monoclinic Mg2PbSnSe4 [P2/m] / TPSS / hole mass (harmonic mean over directions): 0.262 m_e
tetragonal YCuC [P4_2/mmc] / r2SCAN+rVV10 / density of states within about 0.2 eV of the Fermi level: 0.214 states/eV per atom
rhombohedral MnIn2SnO6 [R3] / DFT (PBEsol) / density of states within about 0.2 eV of the Fermi level: 0.243 states/eV per atom / spin polarisation near the Fermi level: 94.23 % / largest spin moment on one atom: 4.355 μB
trigonal Bi2Sb4SeTe8 [P3m1], +6.75% shear strain between [1-100] and [11-20] / r2SCAN+D3(BJ) (remark: doubtful: the gap is so narrow that the bands may be crossed or inverted) / calculated band gap: 0.1 eV
monoclinic Mo3Se2S2Te2 [Cm], at 4.5 GPa / r2SCAN+SOC (remark: doubtful) / electron effective mass: 0.58 electron masses
C15 TiCr2, at 16 GPa / PET-OMAD-S (machine-learned potential) / volume: 12 Å³ per atom; vs experimental value: TiCr2 (P63/mmc) at ambient pressure: volume 14.05 Å³/atom (diffraction)
CrFeCo4Al2 [R-3m] / DFT (PBEsol) / magnetic moment: 1.0 μB per atom
orthorhombic Zr2CoNi3Ge3 [Amm2], +1% biaxial strain in the (001) plane / PET-OMat-S (machine-learned potential) / energy relative to the unstrained cell: 2.572 meV/atom / mean in-plane stress, positive in tension: 2.792 GPa
orthorhombic BaPbSn2O6 [Amm2], +1% biaxial strain in the (001) plane / PET-OMat-S (machine-learned potential) / volume: 15 Å³ per atom
CoIn3 [P42/mnm], +2.25% uniaxial strain along [110] / DFT (r2SCAN) (remark: doubtful: the average over energy may be far from the value at the Fermi level itself, and can even change the other way) / density of states within about 0.4 eV of the Fermi level: 0.422 states/eV per atom
ZnCoS2 [P-4m2], on the lattice of ZnCoSe2 / TASK / largest spin moment on one atom: 2.414 μB
trigonal ZrMo2O8 [P-3m1], +2% uniaxial strain along [11-20] / hybrid DFT (HSE06) (remark: doubtful: the cells may differ in a second way, such as a distortion that only some of them made, so their differences needn't come from the stated change) / calculated smallest direct gap: 4.390 eV